Simulation summary

PBE run on NiZnSn2 in P-3m1 finished: Debye temperature (elastic) = 258.3 K
PBE run on orthorhombic ruthenium phosphide (RuP2) in Pnnm, lattice fixed to that of RuAs2 finished: Debye temperature (elastic) = 543.8 K
PET-OMat-S (machine-learned potential) run on monoclinic CdCoSeTe in Cm finished: Debye temperature (elastic) = 160.8 K
SevenNet-0 (machine-learned potential) run on zinc-blende HfN finished: Debye temperature (elastic) = 238.8 K [lab value: HfN (NaCl type, Fm-3m): Debye temperature 291 K (298 K, diffraction, X-ray Debye-Waller factors)]
PBEsol run on TiMoRu2 in P4/mmm finished: Debye temperature (elastic) = 455.9 K
r²SCAN+SOC run on orthorhombic Li7Sn2 intermetallic in Cmmm finished: Debye temperature (elastic) = 370.4 K
PBEsol run on ε-TiH2 finished: Debye temperature (elastic) = 459.4 K
PBEsol run on cubic Si in Ia-3 (remark: doubtful) finished: Debye temperature (elastic) = 636.1 K [lab value: Debye temperature 517 K (polycrystal, calorimetric, low-temperature heat capacity)]
PBEsol run on β-Y2Si2O7 in C2/m finished: Debye temperature (elastic) = 544.6 K
PBEsol run on orthorhombic Pd3Ag3Sn2 intermetallic in Pmm2 finished: Debye temperature (elastic) = 228.2 K
PBE run on trigonal Ga3P2As in P3m1 finished: Debye temperature (elastic) = 387.9 K
PBE run on tetragonal Sn3Si2C in I-4m2 finished: Debye temperature (elastic) = 334.0 K
PBEsol+D3(BJ) run on tetragonal rubidium silver sulfide (RbAgS) in P4/nmm finished: Debye temperature (elastic) = 211.1 K
PBE run on α-Fe (remark: doubtful) finished: Debye temperature (elastic) = 441.6 K [lab value: Debye temperature 453 K (calorimetric, fitted to heat capacity curve)]
PBE run on tetragonal PdRu intermetallic in P4/mmm, lattice fixed to that of NiRu finished: Debye temperature (elastic) = 547.6 K
PBEsol run on Mn3Pd in Pm-3m (remark: not the ground state) finished: Debye temperature (elastic) = 604.5 K